BiCs in P2₁/c, sheared by +6.75% between the [001] and [010] axes by HSE => theoretical smallest valence-to-conduction band gap at the same k-point 0.739 eV
marcasite FeS2 in Pnnm, +1.6% uniaxial strain along [001] by PBE0 => theoretical smallest valence-to-conduction band gap at the same k-point 3.356 eV
Ga3AlN4 in P3m1, at 10 GPa by HSE06@PBE => theoretical smallest valence-to-conduction band gap at the same k-point 4.053 eV [lab value: Ga3AlN4 (alloy, P63mc): band gap 3.95 eV (film, 106 nm, 300 K, spectroscopic ellipsometry)]
t-HfO₂ by PW91 => theoretical smallest valence-to-conduction band gap at the same k-point 4.743 eV [lab value: HfO2 (monoclinic, P21/c): smallest direct gap 5.61 eV (powder, 300 K, diffuse reflectance)]
GeI₄Sn, 2D form, both in-plane lattice constants changed by +0.75% by PBE+D3(BJ) => theoretical smallest valence-to-conduction band gap at the same k-point 2.346 eV
Cd₄MgS₄Se in R3m by PW91 => theoretical smallest valence-to-conduction band gap at the same k-point 0.949 eV
antifluorite K₂Se by PBE+D3 => theoretical smallest valence-to-conduction band gap at the same k-point 2.199 eV
clinopyroxene GeMgO₃ in C2/c, pressure: 3 GPa by HSE06@PBE => theoretical smallest valence-to-conduction band gap at the same k-point 4.393 eV [lab value: GeMgO3 (Pbca) at ambient pressure: optical gap 5.68 eV (polycrystal, 295 K, diffuse reflectance)]
AlN, uniaxial ε_[112̄0] = +1.5%, ε⊥ = 0 by GGA-PBEsol => theoretical smallest valence-to-conduction band gap at the same k-point 3.943 eV [lab value: unstrained AlN (wurtzite, P63mc): band gap 6.2 eV (298 K)]
GeO₆Si₂ in C222, (001) in-plane biaxial strain of +2.25%, no out-of-plane cell relaxation by HSE06@PBE => theoretical smallest valence-to-conduction band gap at the same k-point 6.369 eV
AlInSeTe in P3m1, constrained to the InGaSeTe lattice by rev-vdW-DF2 => theoretical smallest valence-to-conduction band gap at the same k-point 0.355 eV
AlGaIn₂N₄ in Pmm2 by PBE0@PBE => theoretical smallest valence-to-conduction band gap at the same k-point 2.333 eV
ClCu₃S₃Te in R3m by B3PW91 => theoretical smallest valence-to-conduction band gap at the same k-point 1.951 eV
BiO₄P in Cmcm, (010) in-plane biaxial strain of +2.25%, no out-of-plane cell relaxation by mBJ => theoretical smallest valence-to-conduction band gap at the same k-point 5.389 eV
cubic perovskite I₃PbRb by GW (G0W0@PBE) => theoretical smallest valence-to-conduction band gap at the same k-point 1.930 eV
Ga₆SSe₅ in Cm by PBE+D3(BJ) => theoretical smallest valence-to-conduction band gap at the same k-point 0.927 eV
InGaSe2 in R3m, on the lattice of InGaS2 by HSE06@PBE => theoretical smallest valence-to-conduction band gap at the same k-point 1.552 eV
ilmenite-type AsLiO₃, (0001) biaxial strain, ε = +0.8% by HSE06@PBE => theoretical smallest valence-to-conduction band gap at the same k-point 5.444 eV
gamma-SnF2 in P41212, -1% biaxial strain in the (001) plane by PBE0@PBE => theoretical smallest valence-to-conduction band gap at the same k-point 5.534 eV
O₆SnTiZn₂ in R3, +1% uniaxial deformation along [0001] by GGA-PBEsol => theoretical smallest valence-to-conduction band gap at the same k-point 2.846 eV
GaN₄Sc₃ in Pmmm by HSE => theoretical smallest valence-to-conduction band gap at the same k-point 1.569 eV
HfO₆Pb₂Zr in P4/mmm by revPBE => theoretical smallest valence-to-conduction band gap at the same k-point 2.550 eV
CrO₆RbV in Imma by HSEsol => theoretical smallest valence-to-conduction band gap at the same k-point 1.885 eV
3C-CSi by SCAN => theoretical smallest valence-to-conduction band gap at the same k-point 5.052 eV [lab value: smallest direct gap 5.8 eV (3C, X5v-X1c critical point transition, assigned with band calculation, reflectivity)]
GeMgO₄Zn₂ in P3m1, constrained to the MgCdZn₂O₄ lattice by HSE => theoretical smallest valence-to-conduction band gap at the same k-point 2.473 eV
LuN₃Sc₂ in Immm by HSE => theoretical smallest valence-to-conduction band gap at the same k-point 1.736 eV
AlGaIn₄P₆ in Cm, sheared by +3.38% between the [001] and [010] axes by HSE06@PBE => theoretical smallest valence-to-conduction band gap at the same k-point 1.707 eV
CGe, 2D form, uniaxially strained by +0.8% along a shortest lattice vector by HSEsol => theoretical smallest valence-to-conduction band gap at the same k-point 2.825 eV
S₅Se₃Sn₄ in P3m1, (0001) biaxial strain, ε = +2.4% by HSE06@PBE => theoretical smallest valence-to-conduction band gap at the same k-point 1.513 eV [lab value: unstrained SnS1.25Se0.75 (alloy, P-3m1): optical gap 1.71 eV (300 K, piezoreflectance)]
Zn3S2Se in Imm2, -2% biaxial strain in the (010) plane by PBE0@PBE => theoretical smallest valence-to-conduction band gap at the same k-point 3.646 eV
KRbSe₃ in Cmc2₁ by HSE06@PBE => theoretical smallest valence-to-conduction band gap at the same k-point 1.579 eV
F₅Li₂OSb in P3₁ by HSE06@PBE => theoretical smallest valence-to-conduction band gap at the same k-point 4.425 eV